Simulation summary

skippenite (Bi2Se2Te), ε_biax = +4.5% in the (11-20) plane, all other strains zero by GFN1-xTB (tight binding) => elastic strain energy 19.12 meV/atom, average in-plane stress (tensile positive) 1.942 GPa
SnHg2STeSe (Cmcm) by WC => calculated bandgap energy 0.00 eV
C4H5NO4S (P-1), (100) plane strained biaxially by -1% by GW (G₀W₀@r2SCAN) => calculated bandgap energy 6.55 eV
Mo2PbK2O8 (R-3m) by MACE-MPA-0 (machine-learned potential) => B_0 30 GPa
demicheleite-(Br) (bismuth thiobromide) (Pnma) by PBEsol+D3(BJ) => conduction-band effective mass 0.36 m0
Sn2CrHf6 (P-62m) by MACE-MPA-0 (machine-learned potential) => minimum optical phonon frequency ω_min at the Γ point (imaginary modes negative) 61.85 cm^-1
C13H10N4O5 (C2) by HSE06+D3 => a-axis lattice constant 20.79 Å, b-axis length 4.680 Å, unit-cell edge length c 6.720 Å, ρ 1.596 g/cc, average nearest-neighbor distance 1.147 Å, ∠(a, c) of the conventional cell 105.8 degrees; vs observed: a = 20.95, b = 4.712, c = 6.715 Å (single crystal, single-crystal X-ray diffraction, on the paper's own axes)
Hg2Mg4STe5 (P3m1), 2 GPa by TM => volume 24.3 A^3/atom
SnGe4Si7 (Cm), (010) plane strained biaxially by -1% by PET-OMat-S (machine-learned potential) => elastic strain energy 2.318 meV/atom, average in-plane stress (tensile positive) -1.647 GPa
Ti3Fe2Pd (P4/mmm) by SG4 => near-Fermi-level density of states (DOS, window half-width ≈ 0.2 eV) 0.673 states/eV per atom, Hill shear modulus 77.13 GPa, Young's modulus (Voigt–Reuss–Hill average) 204.0 GPa, C11 359.2 GPa, C12 78.87 GPa, C13 137.8 GPa
AuCdF5 (P-1), (001) plane strained biaxially by -1.5% by GW (G₀W₀@HSE06) => calculated bandgap energy 6.68 eV
RhNiKCl6 (P-31m) by r2SCAN => magnetic moment 0.22 Bohr magnetons per atom
Fe6CoW (Fmmm) by PBEsol (remark: doubtful) => magnetic moment 0.18 Bohr magnetons per atom
FeLa3Mg (Pm-3m) by MACE-MPA-0 (machine-learned potential) => Hill shear modulus 16.29 GPa, Young's modulus (Voigt–Reuss–Hill average) 43.50 GPa, C11 57.01 GPa, C12 37.31 GPa, C44 22.83 GPa, Poisson's ratio from the Hill-averaged bulk and shear moduli 0.335
SnMg2SiN4 (I-42m), -0.5% [001] uniaxial strain by HSE06 => calculated bandgap energy 2.77 eV
Sn2Ge3Se5 (Immm), (001) plane strained biaxially by -1.5% by r2SCAN => volume 23.7 A^3/atom
Al3Ga2InAs6 (P3m1), +1.6% [11-20] uniaxial strain by DD-r2SCANH => calculated E_g^dir 1.273 eV
Mo4TiGe3 (I4/mmm) by BEEF-vdW => near-Fermi-level density of states (DOS, window half-width ≈ 0.2 eV) 0.905 states/eV per atom
Cu3Ni12Co (P4/mmm) by PBEsol => B_0 218 GPa
Y5As (R-3m) by r2SCAN => heat of formation -0.48 eV atom⁻¹
TaMo6Cr (Cm) by PBEsol => heat of formation -0.02 eV atom⁻¹
C2H6Cd (P2_1/c), 0.5 GPa by r2SCAN+D3(BJ)-ATM (remark: doubtful) => conduction-band effective mass 0.84 m0
β-tellurium(IV) oxide (Pbca), (001) plane strained biaxially by -3% by MACE-MPA-0+D3(BJ) (machine-learned potential) => volume 15.3 A^3/atom; vs observed: unstrained TeO2 (Pbca): volume 15.36 Å³/atom (diffraction)
TaSiAs (P3_112) by PBEsol => volume 15.3 A^3/atom; vs observed: TaSiAs (P4/nmm): volume 16.03 Å³/atom (diffraction)
Sc5Hf3O8 (R-3m) by PBEsol => heat of formation -2.72 eV atom⁻¹
CdBa2Se2F2 (P-4m2), strained +1.2% in shear between [100] and [001] by Hartree-Fock => median optical excitation energy 13.72 eV
Bi2Sr3Se6 (R-3m), +1.2% [1-100] uniaxial strain by rev-vdW-DF2 => conduction-band effective mass 0.22 m0
Mo13Ti2Ta (P4/mmm) by r2SCAN => volume 15.7 A^3/atom
tricesium hexafluoroscandate (Fm-3m) by PET-MAD-S 1.6 (machine-learned potential) => volume 22.1 A^3/atom
Ru2FeCrTa2 (C2/m) by WC => magnetic moment 0.24 Bohr magnetons per atom
Ga2Cu3Au3 (Pmmm) by LDA => heat of formation -0.09 eV atom⁻¹
Al2TeSe (P-6m2) by r2SCAN+D3(BJ) => conduction-band effective mass 0.56 m0